DFT results

compound; space group; method; result; lab value
La2MnPt4Ga3; P-4m2; r²SCAN; largest spin moment within a sphere 3.98 μB; -
orthorhombic perovskite ScCrO3; -; r²SCAN+U; "largest spin moment within a sphere 2.36 μB; mean spin splitting in the top 1 eV of filled states 0.022 eV; mean spin splitting in the bottom 1 eV of empty states 0.046 eV; best other order less best altermagnet 1.7 meV per magnetic atom"; ordered moment 2.7 μB (for Cr, 1.5 K, neutron powder diffraction)
C12H8Cl2N2O4S; P-1; r²SCAN+rVV10; "electrons per atom (filled shells, N 2p) 2.9; band centre from the valence band top (filled shells, N 2p) -6.43 eV; electrons per atom (filled shells, S 3p) 1.6; band centre from the valence band top (filled shells, S 3p) -7.68 eV; electrons per atom (filled shells, Cl 3p) 5.1; band centre from the valence band top (filled shells, Cl 3p) -2.94 eV"; -
LiNiBO3; P-1; r²SCAN+U; "energy above hull 54 meV/atom; density 3.70 g/cm³"; -
MnFe2Cl8; C2/m; r²SCAN+U+rVV10 shifted to the HSE06 gap; "refractive index at long wavelengths 1.88; electronic permittivity 3.54; refractive index at 589 nm 1.98; birefringence at long wavelengths 0.147; birefringence at 589 nm 0.195; Abbe number 9.3"; -
VCrIrPt; Pmmm; r²SCAN; "quadrupole coupling size (Cr) 2.07 MHz; highest NQR line (Cr) 1.17 MHz"; -
AuS2O6F2; P-1; HSE06; "theoretical least direct gap 2.66 eV; theoretical band gap with spin-orbit coupling 2.53 eV"; -
BaSnRuO6; P-31c; r²SCAN; "gap slope with pressure 2.8 meV/GPa; theoretical gap slope with log volume -0.21 eV; theoretical least direct gap slope with log volume -0.16 eV; log moment slope with log volume 0.15; hydrostatic bulk modulus 76.5 GPa"; -
Sr2Au4InGe3; P-4m2; r²SCAN; "interband ε2 (0.5 eV) 64; interband ε2 (0.75 eV) 40; interband ε2 (1 eV) 21; interband ε2 (1.25 eV) 17; interband ε2 (1.5 eV) 18; interband ε2 (2 eV) 12"; -
Pa2IBr8; C2/m; r²SCAN+rVV10; energy of formation -1.48 eV per atom; -
CsTbCdSe3; Cmcm; r²SCAN+rVV10; "elastic constant (C44) 10.7 GPa; elastic constant (C55) 23.8 GPa; elastic constant (C66) 16.2 GPa"; -
La8Ir3PtTe4; R-3m; r²SCAN+rVV10; "colour CIELAB (L*) 66; colour CIELAB (a*) -1; colour CIELAB (b*) -9; colour CIELAB (C*) 9"; -
MgGaIO6; P-31c; r²SCAN; "electrons per atom (filled shells, Ga 4s) 0.5; band centre from the valence band top (filled shells, Ga 4s) -5.81 eV; electrons per atom (filled shells, Ga 4p) 0.7; band centre from the valence band top (filled shells, Ga 4p) -3.89 eV; electrons per atom (filled shells, I 5p) 1.4; band centre from the valence band top (filled shells, I 5p) -6.04 eV"; -
Fe4S5; P4/n; r²SCAN+rVV10; theoretical band gap 0.93 eV; -
MgNi4Ge6; I-42m; r²SCAN; density 6.89 g/cm³; -
Pd8Ga2Si; C2/m; r²SCAN; "interband ε2 (3 eV) 11; interband ε2 (5 eV) 6.0"; -